Simulation summary

compound	symmetry	case	measured	functional	result
monoclinic ordered WS<sub>1.5</sub>Se<sub>0.5</sub>	#6	-	-	PBE+D3(BJ)	computed minimum direct energy gap 1.536 eV
monoclinic MoReS<sub>2</sub>Se<sub>2</sub>	#8	+1.6% biaxial strain in (100), no Poisson relaxation	-	PBE+D3(BJ)	N(E) within ~0.2 eV of E<sub>F</sub> 0.470 states/eV per atom; ΔE vs. the undeformed cell 5.415 meV atom⁻¹; average in-plane stress (tensile positive) 2.873 GPa
orthorhombic N<sub>2</sub>TiW<sub>3</sub>	#44	-	-	PET-OMat-S (machine-learned potential)	B<sub>0</sub> 288 GPa
orthorhombic HfSi<sub>4</sub>Ti<sub>2</sub>Zr	#47	-	-	PET-OMAD-S (machine-learned potential)	B<sub>0</sub> 125 GPa
monoclinic CoNiPt<sub>2</sub>Si<sub>4</sub>	#6	in the CoPt<sub>2</sub>PdSi<sub>4</sub> lattice	-	DFT (PBEsol)	computed energy gap 0.00 eV
TiS<sub>2</sub> (titanium disulfide)	-	2D form	-	DFT (PBEsol)	CBM depth below vacuum 6.10 eV
Ag	Fm-3m	-	volume 17.06 Å³/atom (diffraction)	PW91	atomic volume 17.8 A^3/atom
orthorhombic ordered Ta<sub>0.75</sub>Nb<sub>0.25</sub>C	#47	-	-	DFT (PBE)	maximum first-shell bond length around tantalum 2.249 Å
W3MoSe4Te4	Pmm2	-1% uniaxial strain along [001]	-	PBE+D3(BJ)	a-axis lattice constant 3.399 Å; unit-cell parameter b 13.43 Å; c-axis lattice parameter 5.806 Å; mass per unit volume 9.233 g/cm3; nearest-neighbor distance averaged over all atoms 2.592 Å; minimum distance from Mo to its nearest neighbors 2.547 Å
LaTaO4	Cmmm	-	-	MACE-MPA-0 (machine-learned potential)	E<sub>form</sub> -3.21 eV atom⁻¹
1T-platinum diselenide	-	under an applied pressure of 2 GPa	-	vdW-DF-cx	N(E) within ~0.2 eV of E<sub>F</sub> 0.253 states/eV per atom
tetragonal CoFe<sub>2</sub>Pd	#123	-	-	DFT (PBEsol)	min. optical phonon freq. at Γ (imag. as negative) 121.8 1/cm
monoclinic Li<sub>2</sub>HfO<sub>3</sub> (lithium hafnate)	#15	-	-	mBJ	CBM effective mass 0.88 m₀
tetragonal Al<sub>2</sub>O<sub>6</sub>PbZr	#123	under an applied pressure of 12 GPa	-	DFT (PBEsol)	computed minimum direct energy gap 2.706 eV
monoclinic Ge<sub>5</sub>Si<sub>6</sub>Sn	#8	-	-	GFN1-xTB (tight binding)	computed minimum direct energy gap 0.151 eV
BaTiO3	Amm2	+2% biaxial strain in the (010) plane	-	DFT (PBEsol)	maximum first-shell bond length around oxygen 2.030 Å; perpendicular strain ε<sub>⊥</sub> along the (010) normal -0.787 %
hexagonal LaTl<sub>2</sub>	#194	-	-	PBE+D3(BJ)	atomic volume 29.0 A^3/atom
monoclinic AgCo<sub>2</sub>Cu	#8	-	-	DFT (PBEsol)	magnetic moment 0.80 μB/atom
8H-zinc sulfide	#186	ε_[0001] = +0.75%, uniaxial	unstrained ZnS (8-layer polytype, P63mc): volume 19.71 Å³/atom (diffraction)	DFT (PBE)	atomic volume 20.2 A^3/atom
rhombohedral B<sub>2</sub>Ca<sub>3</sub>Ni<sub>6</sub>Pt	#166	-	-	DFT (PBE)	magnetic moment 0.00 μB/atom
rhombohedral CoTiO<sub>3</sub> (cobalt titanate)	#148	-	-	r2SCAN meta-GGA	magnetic moment 0.60 μB/atom
monoclinic GaInPSb	#6	-	-	DFT (PBEsol)	E<sub>form</sub> -0.13 eV atom⁻¹
Zr2TiSnS8	C2/m	C2/m order with 67% unlike pairs	-	DFT (PBE)	a-axis lattice constant 12.40 Å; unit-cell parameter b 7.396 Å; c-axis lattice parameter 7.278 Å; mass per unit volume 3.602 g/cm3; nearest-neighbor distance averaged over all atoms 2.512 Å
monoclinic BrCs<sub>2</sub>IO<sub>6</sub>	#8	-3% biaxial strain in (001), no Poisson relaxation	-	DFT (PBEsol)	nearest-neighbor distance averaged over all atoms 2.023 Å; minimum distance from O to its nearest neighbors 1.678 Å; maximum first-shell bond length around oxygen 1.837 Å
trigonal HfSSe	#156	-	-	rev-vdW-DF2	computed minimum direct energy gap 0.968 eV
orthorhombic SSe<sub>3</sub>TeZn<sub>5</sub>	#44	+1.5% isotropic strain within the (001) plane	-	DFT-LDA	atomic volume 22.8 A^3/atom
Pd3In2Bi2	C2/m	on the lattice of Ni3In2Bi2	-	r2SCAN meta-GGA	N(E) within ~0.2 eV of E<sub>F</sub> 0.366 states/eV per atom
monoclinic CdHfO<sub>3</sub> (cadmium hafnate)	#12	-	-	DFT-LDA	atomic volume 13.4 A^3/atom
tetragonal Cr<sub>3</sub>Cu<sub>2</sub>La<sub>2</sub>O<sub>10</sub>	#139	-	-	r2SCAN meta-GGA	largest local magnetic moment (spin contribution) 2.710 μB
orthorhombic FeSSe	#31	-	-	PBE+rVV10L	min. optical phonon freq. at Γ (imag. as negative) 159.6 1/cm
tetragonal AsMnO<sub>3</sub>	#107	in the SbMnO<sub>3</sub> lattice	-	rev-vdW-DF2	nearest-neighbor distance averaged over all atoms 1.899 Å; average of the 4 shortest interatomic distances from the As site 2.122 Å
cubic Cu<sub>4</sub>P<sub>4</sub>Sn	#215	-	-	PET-MAD-S 1.6 (machine-learned potential)	B<sub>0</sub> 88 GPa